Relaxed structures from a DFT study of C on Sr's site in SrBi2Ta2O9 (Cmc21)

They can include metastable forms and reference structures, such as a clean host or a free molecule. Learned potentials proposed many of the starting structures, and made any amorphous part.

A periodic cell (Bi16CO72Sr7Ta16, charge +2), relaxed in HSE06 with forces of up to 0.26 eV/Å left:
112
Lattice="0 0 -11.1166 0 11.1055 -5.5583 12.5713 -2.7764 0" pbc="T T T"
O 10.092 8.354 -15.448
O 1.651 8.52 -15.435
O 6.285 8.411 -15.151
O 8.62 4.474 -14.17
O 3.894 7.313 -14.184
O 12.566 3.992 -14.134
Ta 10.452 4.14 -14.02
Ta 2.065 6.941 -13.992
Sr 12.489 6.749 -13.828
Bi 4.976 3.953 -13.461
Bi 7.498 6.739 -13.489
Bi 5.029 9.539 -13.471
O 2.055 5.465 -12.784
O 10.534 2.735 -12.72
O 10.673 8.299 -12.75
O 1.67 2.708 -12.618
O 10.79 5.489 -12.636
O 1.698 8.254 -12.62
O 6.229 8.166 -12.367
O 6.291 2.645 -12.342
O 6.27 5.406 -12.325
O 8.65 1.087 -11.432
O 3.895 3.789 -11.423
O 8.606 6.668 -11.394
O 3.905 9.419 -11.431
O 12.56 7.109 -11.257
Ta 10.495 1.334 -11.204
Ta 2.037 4.065 -11.246
Sr 12.516 4.154 -11.202
O 0.003 4.407 -11.222
Ta 10.437 6.96 -11.221
Ta 2.062 9.721 -11.223
Bi 7.437 -1.282 -10.818
Bi 5.139 1.55 -10.81
Bi 5.032 7.078 -10.754
Bi 7.514 4.314 -10.708
C 0.585 0.261 -10.154
O 1.89 0.246 -10.144
O 2.123 5.668 -10.029
O 10.479 2.85 -9.92
O 10.81 5.609 -9.863
O 10.453 8.388 -9.941
O 10.691 0.054 -9.774
O 1.742 8.424 -9.842
O 1.864 2.904 -9.711
O 6.321 0.113 -9.612
O 6.266 2.893 -9.582
O 6.283 5.674 -9.589
O 6.272 8.421 -9.6
O 0.047 0.934 -9.223
O 0.01 6.753 -8.559
Ta 10.264 -1.382 -8.486
Sr 12.513 1.432 -8.474
O 8.638 4.556 -8.511
Ta 2.093 6.87 -8.537
Sr 12.523 6.946 -8.521
O 3.908 7.338 -8.535
Ta 10.471 4.196 -8.438
O 8.507 -1.078 -8.289
Ta 2.23 1.509 -8.348
O 4.018 1.606 -8.349
Bi 5.099 9.533 -8.084
Bi 7.494 6.736 -7.996
Bi 7.485 1.21 -7.919
Bi 5.017 4.001 -7.871
O 1.888 -0.085 -7.318
O 10.513 2.737 -7.157
O 2.072 5.44 -7.241
O 10.425 8.223 -7.159
O 10.965 -0.096 -7.125
O 1.589 2.668 -7.043
O 10.937 5.585 -7.04
O 1.636 8.264 -7.042
O 6.269 -0.121 -6.765
O 6.257 2.664 -6.757
O 6.248 5.448 -6.804
O 6.306 8.274 -6.809
O 8.664 0.963 -5.823
O 3.869 3.763 -5.844
O 0.004 4.396 -5.768
O 8.515 6.532 -5.785
Ta 2.231 9.561 -5.825
Ta 10.506 1.324 -5.692
Sr 12.506 4.115 -5.654
O 4.008 9.393 -5.718
Sr 12.516 -1.44 -5.591
Ta 2.039 4.179 -5.634
Ta 10.263 6.953 -5.648
O 0.021 10.557 -5.383
Bi 7.583 -1.18 -5.172
Bi 4.989 1.531 -5.104
Bi 7.481 4.254 -5.131
Bi 5.052 7.062 -5.13
O 2.087 0.124 -4.476
O 2.079 5.685 -4.464
O 10.492 2.802 -4.401
O 10.874 0.033 -4.307
O 1.684 2.866 -4.262
O 10.875 5.645 -4.338
O 6.285 0.058 -3.992
O 6.242 2.85 -3.997
O 6.25 5.622 -4.01
O 12.551 -1.645 -3.053
O 8.667 -0.984 -3.004
O 3.874 1.738 -2.991
Ta 2.021 1.387 -2.854
Ta 10.516 -1.375 -2.811
Sr 12.53 1.397 -2.844
Bi 7.623 1.184 -2.375
O 2.086 -0.175 -1.692
O 10.855 0 -1.533
O 6.301 -0.094 -1.242

A periodic cell (Bi16CO72Sr7Ta16, charge +1, net moment 1 μB), relaxed in HSE06 with forces of up to 0.24 eV/Å left:
112
Lattice="0 0 -11.1166 0 11.1055 -5.5583 12.5713 -2.7764 0" pbc="T T T"
O 1.685 8.343 -15.442
O 10.333 8.349 -15.444
O 6.256 8.452 -15.126
O 8.638 4.557 -14.16
O 3.924 7.326 -14.161
Ta 10.473 4.22 -14.052
Ta 2.089 7.001 -14.053
O 12.569 3.904 -14.04
Sr 12.567 6.902 -14.039
Bi 5.061 3.962 -13.556
Bi 7.504 6.752 -13.506
Bi 5.06 9.556 -13.501
O 10.35 2.784 -12.65
O 10.873 5.545 -12.683
O 2.211 5.551 -12.667
O 1.696 8.317 -12.678
O 10.597 8.333 -12.718
O 6.25 2.633 -12.369
O 6.289 5.409 -12.361
O 6.261 8.197 -12.362
O 0.004 4.505 -11.449
O 8.652 6.612 -11.408
O 3.918 9.386 -11.387
Ta 10.559 1.435 -11.335
Ta 2.021 4.213 -11.342
O -0.001 9.915 -11.296
O 3.784 3.626 -11.163
Sr 12.57 4.208 -11.248
Ta 10.487 6.918 -11.202
Ta 2.085 9.694 -11.199
O 8.813 0.837 -11.094
Bi 5.038 1.606 -10.77
Bi 7.536 -1.164 -10.748
Bi 7.537 4.373 -10.71
Bi 5.054 7.158 -10.713
C 0.008 1.952 -9.958
O 11.381 -0.13 -9.934
O 2.252 0.026 -9.896
O 1.204 2.65 -9.935
O 2.009 5.485 -9.857
O 10.848 5.547 -9.904
O 1.724 8.325 -9.9
O 10.462 8.357 -9.946
O 10.594 2.711 -9.848
O 6.309 0.137 -9.571
O 6.264 2.931 -9.594
O 6.328 5.718 -9.582
O 6.259 8.503 -9.584
O 0.01 1.127 -8.87
O 3.947 1.823 -8.56
O 8.648 4.515 -8.593
O 3.93 7.327 -8.571
O 8.626 -0.983 -8.539
O 0.01 6.785 -8.513
Ta 10.385 -1.421 -8.43
Ta 2.194 1.354 -8.431
Ta 10.483 4.179 -8.44
Sr 0.005 4.348 -8.353
Ta 2.088 6.958 -8.436
Sr 0 9.732 -8.43
Bi 7.502 1.245 -7.941
Bi 5.057 4.034 -7.939
Bi 7.574 6.779 -7.898
Bi 4.988 9.494 -7.902
O 1.996 -0.006 -7.169
O 10.923 -0.018 -7.192
O 1.653 2.747 -7.186
O 10.428 8.258 -7.192
O 10.509 2.766 -7.113
O 2.085 5.526 -7.128
O 10.868 5.538 -7.113
O 1.701 8.302 -7.104
O 6.306 -0.116 -6.794
O 6.246 2.664 -6.799
O 6.333 5.432 -6.806
O 6.266 8.199 -6.799
O 8.665 1.001 -5.819
O 3.914 3.763 -5.82
O 0.007 4.409 -5.763
O 8.672 6.513 -5.804
O 3.893 9.294 -5.823
Ta 10.489 1.365 -5.679
Ta 2.082 4.143 -5.676
Sr 12.567 4.188 -5.691
Ta 10.517 6.998 -5.692
O 12.569 7.111 -5.709
Ta 2.05 9.779 -5.693
Sr 0.002 1.352 -5.638
Bi 7.56 4.398 -5.168
Bi 7.572 -1.197 -5.137
Bi 5.006 1.592 -5.146
Bi 4.996 7.166 -5.139
O 2.091 0.034 -4.396
O 10.897 -0.009 -4.383
O 1.682 2.769 -4.376
O 10.488 2.763 -4.324
O 2.086 5.547 -4.337
O 10.88 5.56 -4.329
O 6.354 0.189 -4.021
O 6.262 2.902 -3.984
O 6.261 5.642 -4.007
O 12.562 -1.638 -3.072
O 8.676 -0.98 -3.065
O 3.893 1.769 -3.051
Sr 0.001 4.176 -2.98
Ta 10.535 -1.358 -2.864
Ta 2.042 1.418 -2.864
Bi 7.517 1.171 -2.457
O 2.121 -0.086 -1.646
O 10.856 0.058 -1.63
O 1.703 2.822 -1.625
O 6.336 -0.127 -1.245

A periodic cell (Bi16CO72Sr7Ta16), relaxed in HSE06 with forces of up to 0.40 eV/Å left:
112
Lattice="0 0 -11.1166 0 11.1055 -5.5583 12.5713 -2.7764 0" pbc="T T T"
O 10.273 8.348 -15.463
O 1.62 8.463 -15.496
O 6.323 8.416 -15.123
O 8.666 4.551 -14.186
O 3.897 7.364 -14.204
O 0.003 6.756 -14.119
Ta 10.502 4.182 -14.023
Ta 2.072 6.96 -14.023
Sr 12.568 6.949 -13.936
Bi 7.533 6.695 -13.487
Bi 5.047 9.503 -13.484
Bi 4.973 3.927 -13.435
O 1.736 2.817 -12.696
O 10.487 2.791 -12.721
O 2.11 5.568 -12.721
O 10.869 5.556 -12.674
O 1.697 8.329 -12.67
O 10.482 8.315 -12.698
O 6.236 8.135 -12.362
O 6.258 2.625 -12.313
O 6.29 5.376 -12.334
O 8.673 1.068 -11.361
O 8.633 6.561 -11.357
O 3.936 9.342 -11.353
O 3.898 3.795 -11.347
O 0.005 4.477 -11.333
O 12.568 7.173 -11.293
C 0.066 0.725 -11.176
Ta 10.546 1.344 -11.227
Ta 2.033 4.121 -11.224
Sr 12.569 4.192 -11.232
Ta 10.459 6.958 -11.24
Ta 2.097 9.736 -11.241
Bi 7.557 -1.208 -10.666
Bi 7.515 4.305 -10.71
Bi 5.01 7.12 -10.743
Bi 5.008 1.575 -10.647
O 2.248 0.025 -9.922
O 10.522 2.859 -9.923
O 2.062 5.645 -9.931
O 10.872 5.603 -9.871
O 1.69 8.383 -9.872
O 10.47 8.377 -9.925
O 10.84 0.094 -9.826
O 1.729 2.885 -9.812
O 6.306 0.126 -9.557
O 6.247 2.908 -9.55
O 6.283 5.679 -9.599
O 6.301 8.421 -9.586
O 8.648 4.54 -8.561
Sr 12.568 6.94 -8.551
O 3.912 7.35 -8.571
O 12.563 -1.659 -8.526
Ta 10.504 -1.371 -8.5
O 8.654 -0.953 -8.54
Ta 2.043 1.403 -8.5
Sr 12.568 1.427 -8.451
O 3.909 1.777 -8.549
O 12.569 4.005 -8.464
Ta 10.485 4.187 -8.463
Ta 2.089 6.965 -8.465
Bi 7.462 6.709 -8.027
Bi 5.146 9.542 -8.031
Bi 7.553 1.171 -7.899
Bi 4.958 3.912 -7.882
O 2.076 -0.024 -7.149
O 10.891 -0.021 -7.096
O 1.672 2.748 -7.095
O 10.473 2.765 -7.142
O 2.098 5.537 -7.149
O 10.884 5.625 -7.053
O 10.314 8.261 -7.144
O 1.678 8.397 -7.05
O 6.33 -0.168 -6.784
O 6.23 2.615 -6.754
O 6.269 5.389 -6.8
O 6.287 8.173 -6.839
O 8.654 0.986 -5.77
O 12.569 1.639 -5.769
O 3.9 3.758 -5.782
Sr 12.564 -1.407 -5.674
Ta 10.51 1.36 -5.675
Ta 2.059 4.138 -5.674
Sr 12.569 4.149 -5.69
O 8.451 6.524 -5.677
Ta 10.193 6.924 -5.672
O 12.531 7.91 -5.699
O 4.117 9.34 -5.679
Ta 2.366 9.7 -5.679
Bi 5.105 7.063 -5.166
Bi 7.615 -1.166 -5.141
Bi 4.987 1.525 -5.096
Bi 7.461 4.239 -5.144
O 2.09 0.052 -4.373
O 10.505 2.841 -4.391
O 2.069 5.618 -4.393
O 10.945 5.684 -4.376
O 10.904 0.037 -4.314
O 1.663 2.812 -4.308
O 6.295 0.066 -3.99
O 6.232 2.85 -3.985
O 6.266 5.611 -3.992
O 8.678 -0.973 -3.054
O 12.562 -1.665 -2.983
O 3.892 1.754 -3.025
Sr 12.569 1.416 -2.877
Ta 10.515 -1.377 -2.84
Ta 2.039 1.403 -2.842
Bi 7.597 1.198 -2.297
O 2.203 -0.075 -1.59
O 10.839 0.033 -1.572
O 6.364 -0.16 -1.236

A periodic cell (Bi16CO72Sr7Ta16, charge +2), relaxed in DD-RSH-CAM with forces of up to 0.30 eV/Å left:
112
Lattice="0 0 -11.1166 0 11.1055 -5.5583 12.5713 -2.7764 0" pbc="T T T"
O 10.136 8.344 -15.451
O 1.643 8.501 -15.474
O 6.243 8.446 -15.156
O 8.645 4.462 -14.195
O 3.865 7.294 -14.218
O 12.561 4.011 -14.148
Ta 10.47 4.135 -14.025
Ta 2.045 6.94 -13.996
Sr 12.483 6.747 -13.847
Bi 5 3.959 -13.403
Bi 7.502 6.731 -13.422
Bi 5.019 9.537 -13.402
O 2.021 5.5 -12.762
O 10.683 8.313 -12.754
O 1.681 2.739 -12.655
O 10.559 2.746 -12.725
O 10.796 5.497 -12.659
O 1.689 8.277 -12.654
O 6.185 8.121 -12.365
O 6.256 2.596 -12.332
O 6.309 5.366 -12.316
O 8.672 1.098 -11.435
O 3.879 3.813 -11.426
O 8.632 6.686 -11.41
O 3.878 9.436 -11.439
Ta 2.024 4.063 -11.254
O 12.555 7.098 -11.287
Ta 10.515 1.329 -11.212
Sr 12.515 4.146 -11.22
O -0.001 4.394 -11.249
Ta 10.459 6.961 -11.231
Ta 2.039 9.718 -11.233
Bi 7.43 -1.278 -10.752
Bi 5.147 1.567 -10.748
Bi 5.034 7.09 -10.673
Bi 7.534 4.326 -10.639
C 0.597 0.245 -10.149
O 1.889 0.226 -10.141
O 2.081 5.641 -10.003
O 10.511 2.834 -9.925
O 10.818 5.601 -9.885
O 1.719 8.402 -9.878
O 10.489 8.371 -9.941
O 10.721 0.048 -9.796
O 1.838 2.889 -9.743
O 6.349 0.153 -9.618
O 6.249 2.934 -9.587
O 6.322 5.718 -9.584
O 6.25 8.458 -9.588
O 0.067 0.914 -9.232
O 0.002 6.769 -8.574
O 3.88 7.336 -8.569
Ta 10.288 -1.381 -8.506
Sr 12.51 1.442 -8.483
Ta 10.489 4.192 -8.451
O 8.661 4.544 -8.544
Ta 2.068 6.87 -8.544
Sr 12.519 6.952 -8.55
Ta 2.205 1.521 -8.359
O 3.985 1.619 -8.381
O 8.538 -1.074 -8.346
Bi 5.121 9.523 -8.024
Bi 7.487 1.195 -7.857
Bi 7.489 6.73 -7.93
Bi 5.02 3.981 -7.805
O 1.869 -0.049 -7.303
O 10.537 2.751 -7.16
O 2.036 5.481 -7.216
O 10.457 8.233 -7.161
O 10.967 -0.092 -7.148
O 1.58 2.697 -7.074
O 10.937 5.592 -7.061
O 1.607 8.288 -7.08
O 6.304 -0.169 -6.765
O 6.277 5.412 -6.799
O 6.288 8.237 -6.808
O 6.231 2.624 -6.747
O 3.846 3.782 -5.86
Ta 2.203 9.555 -5.851
O 8.687 0.962 -5.845
O -0.001 4.384 -5.785
O 8.547 6.544 -5.791
O 3.97 9.374 -5.763
Ta 10.524 1.326 -5.698
Sr 12.505 4.11 -5.67
Ta 10.288 6.958 -5.655
Sr 12.516 -1.44 -5.607
Ta 2.021 4.178 -5.638
O 0.04 10.549 -5.369
Bi 7.599 -1.173 -5.099
Bi 7.477 4.27 -5.069
Bi 5.04 7.067 -5.075
Bi 4.991 1.526 -5.034
O 2.038 0.093 -4.46
O 10.52 2.792 -4.403
O 10.883 5.639 -4.362
O 2.031 5.653 -4.438
O 10.88 0.028 -4.332
O 1.671 2.847 -4.296
O 6.31 0.085 -3.984
O 6.217 2.88 -3.988
O 6.271 5.652 -3.996
O 12.548 -1.625 -3.062
O 8.688 -0.995 -3.034
O 3.854 1.716 -3.027
Ta 2.008 1.386 -2.862
Sr 12.532 1.4 -2.864
Ta 10.534 -1.376 -2.816
Bi 7.619 1.179 -2.306
O 2.058 -0.154 -1.686
O 10.85 0.015 -1.561
O 6.34 -0.142 -1.229

A periodic cell (Bi16CO72Sr7Ta16, charge +1, net moment 1 μB), relaxed in DD-RSH-CAM:
112
Lattice="0 0 -11.1166 0 11.1055 -5.5583 12.5713 -2.7764 0" pbc="T T T"
O 1.676 8.33 -15.46
O 10.381 8.322 -15.435
O 6.221 8.498 -15.122
O 8.667 4.555 -14.184
O 3.899 7.317 -14.176
Ta 10.494 4.224 -14.067
Sr 12.568 6.908 -14.052
Ta 2.069 7.005 -14.065
O 12.569 3.911 -14.05
Bi 5.064 3.96 -13.501
Bi 7.514 6.745 -13.446
Bi 5.062 9.544 -13.445
O 10.383 2.785 -12.662
O 10.879 5.545 -12.701
O 2.179 5.559 -12.67
O 1.689 8.322 -12.698
O 10.62 8.34 -12.717
O 6.209 2.582 -12.38
O 6.335 5.364 -12.368
O 6.226 8.152 -12.359
O 0.004 4.493 -11.468
Ta 2.005 4.221 -11.353
O 8.681 6.622 -11.422
O 3.889 9.393 -11.402
Ta 10.576 1.442 -11.349
Sr -0.001 6.983 -11.262
O 12.568 7.125 -11.313
O 3.759 3.629 -11.19
Ta 10.509 6.917 -11.207
Ta 2.065 9.692 -11.205
O 8.831 0.842 -11.148
Bi 7.534 -1.142 -10.698
Bi 5.033 1.635 -10.728
Bi 5.054 7.166 -10.653
Bi 7.544 4.385 -10.646
C 0.006 1.965 -9.96
O 11.393 -0.127 -9.936
O 2.201 -0.003 -9.882
O 1.19 2.653 -9.935
O 10.613 2.709 -9.866
O 1.983 5.485 -9.869
O 10.856 5.54 -9.922
O 1.714 8.315 -9.919
O 10.503 8.342 -9.943
O 6.348 0.189 -9.576
O 6.222 2.985 -9.602
O 6.37 5.77 -9.585
O 6.22 8.553 -9.585
O 0.008 1.144 -8.875
O 8.669 -0.968 -8.575
O 3.905 1.832 -8.591
O 8.673 4.501 -8.61
O 3.905 7.323 -8.586
O 0.009 6.787 -8.527
Ta 10.413 -1.423 -8.431
Ta 2.166 1.354 -8.431
Ta 10.501 4.177 -8.447
Sr 0.005 4.348 -8.355
Ta 2.072 6.958 -8.444
Sr 0.001 9.734 -8.443
Bi 7.504 1.231 -7.886
Bi 5.048 4.019 -7.876
Bi 7.577 6.774 -7.836
Bi 4.977 9.48 -7.844
O 1.968 0.007 -7.161
O 10.938 -0.023 -7.195
O 1.64 2.746 -7.191
O 10.459 8.271 -7.184
O 10.542 2.764 -7.128
O 2.055 5.53 -7.136
O 10.871 5.537 -7.133
O 1.695 8.307 -7.127
O 6.351 -0.168 -6.799
O 6.207 2.62 -6.804
O 6.368 5.392 -6.806
O 6.231 8.158 -6.8
O 8.695 1.008 -5.843
O 3.884 3.759 -5.837
O 0.009 4.393 -5.771
O 8.7 6.513 -5.815
O 3.863 9.298 -5.834
Ta 10.509 1.364 -5.684
Ta 2.059 4.142 -5.68
Sr 12.568 4.183 -5.708
Ta 10.536 7 -5.699
O 12.568 7.077 -5.729
Ta 2.033 9.781 -5.7
Sr 0 1.346 -5.638
Bi 7.573 -1.189 -5.079
Bi 4.999 1.605 -5.086
Bi 7.561 4.413 -5.116
Bi 5.001 7.172 -5.076
O 2.047 0.013 -4.388
O 10.898 -0.011 -4.394
O 1.675 2.765 -4.39
O 10.517 2.76 -4.337
O 2.059 5.538 -4.342
O 10.893 5.55 -4.346
O 6.398 0.24 -4.022
O 6.214 2.961 -3.994
O 6.302 5.694 -4.008
O 12.562 -1.624 -3.082
O 8.7 -0.989 -3.07
O 3.864 1.757 -3.077
Sr 0.001 4.179 -2.99
Ta 10.554 -1.358 -2.867
Ta 2.023 1.417 -2.867
Bi 7.531 1.147 -2.388
O 2.092 -0.065 -1.632
O 10.868 0.056 -1.647
O 1.7 2.826 -1.644
O 6.363 -0.177 -1.246

A periodic cell (Bi16CO72Sr7Ta16), relaxed in DD-RSH-CAM with forces of up to 0.32 eV/Å left:
112
Lattice="0 0 -11.1166 0 11.1055 -5.5583 12.5713 -2.7764 0" pbc="T T T"
O 10.314 8.34 -15.465
O 1.612 8.458 -15.518
O 6.289 8.455 -15.124
O 8.693 4.553 -14.207
O 3.87 7.356 -14.228
O 0.002 6.775 -14.137
Ta 10.52 4.181 -14.027
Sr 12.569 6.949 -13.952
Ta 2.053 6.958 -14.028
Bi 4.98 3.919 -13.378
Bi 7.533 6.688 -13.423
Bi 5.042 9.494 -13.42
O 1.733 2.831 -12.719
O 10.522 2.809 -12.72
O 2.071 5.587 -12.718
O 10.878 5.565 -12.694
O 1.689 8.339 -12.692
O 10.513 8.327 -12.7
O 6.197 8.091 -12.362
O 6.223 2.58 -12.312
O 6.332 5.329 -12.334
O 8.695 1.087 -11.376
O 3.875 3.813 -11.36
O 0.003 4.464 -11.352
O 8.661 6.573 -11.377
O 3.908 9.344 -11.368
O 12.569 7.164 -11.312
C 0.064 0.669 -11.2
Ta 10.562 1.34 -11.231
Ta 2.018 4.116 -11.23
Sr 12.568 4.189 -11.246
Ta 10.48 6.962 -11.249
Ta 2.075 9.739 -11.249
Bi 7.515 4.31 -10.65
Bi 5.002 7.135 -10.683
Bi 7.56 -1.2 -10.594
Bi 5.008 1.576 -10.591
O 2.21 0.015 -9.92
O 10.562 2.851 -9.922
O 2.019 5.633 -9.926
O 10.879 5.599 -9.89
O 1.678 8.377 -9.893
O 10.511 8.365 -9.923
O 10.85 0.092 -9.842
O 1.719 2.88 -9.831
O 6.337 0.166 -9.555
O 6.214 2.945 -9.551
O 6.316 5.72 -9.598
O 6.267 8.458 -9.583
O 8.677 -0.962 -8.562
O 3.886 1.777 -8.568
O 8.674 4.537 -8.584
Sr 12.567 6.938 -8.572
O 3.882 7.348 -8.6
O 12.564 -1.649 -8.532
Ta 10.521 -1.371 -8.507
Ta 2.028 1.404 -8.507
Sr 12.568 1.431 -8.458
O 12.568 4.025 -8.472
Ta 10.503 4.185 -8.474
Ta 2.066 6.965 -8.475
Bi 7.453 6.689 -7.971
Bi 5.162 9.539 -7.984
Bi 7.553 1.166 -7.845
Bi 4.962 3.901 -7.821
O 2.049 -0.01 -7.148
O 10.9 -0.012 -7.115
O 1.666 2.759 -7.115
O 10.503 2.781 -7.141
O 2.064 5.557 -7.145
O 10.884 5.637 -7.071
O 10.345 8.277 -7.142
O 1.676 8.411 -7.069
O 6.365 -0.213 -6.788
O 6.195 2.565 -6.757
O 6.303 5.343 -6.801
O 6.245 8.124 -6.846
O 8.677 0.983 -5.786
O 12.566 1.63 -5.787
O 3.875 3.772 -5.798
Sr 12.564 -1.408 -5.691
Ta 10.527 1.358 -5.683
Ta 2.04 4.137 -5.679
Sr 12.568 4.15 -5.705
O 8.476 6.531 -5.687
Ta 10.212 6.925 -5.68
O 12.537 7.867 -5.709
O 4.091 9.338 -5.694
Ta 2.348 9.699 -5.686
Bi 7.627 -1.163 -5.089
Bi 7.464 4.261 -5.084
Bi 5.093 7.082 -5.099
Bi 4.99 1.524 -5.038
O 2.051 0.037 -4.368
O 10.536 2.828 -4.391
O 2.03 5.603 -4.39
O 10.951 5.681 -4.397
O 10.919 0.033 -4.334
O 1.651 2.804 -4.329
O 6.329 0.095 -3.994
O 6.201 2.884 -3.984
O 6.297 5.647 -3.986
O 8.705 -0.979 -3.078
O 12.563 -1.65 -2.986
O 3.87 1.751 -3.045
Sr 12.569 1.423 -2.894
Ta 10.531 -1.375 -2.848
Ta 2.028 1.405 -2.848
Bi 7.593 1.195 -2.238
O 2.178 -0.058 -1.585
O 10.836 0.049 -1.596
O 6.41 -0.209 -1.238
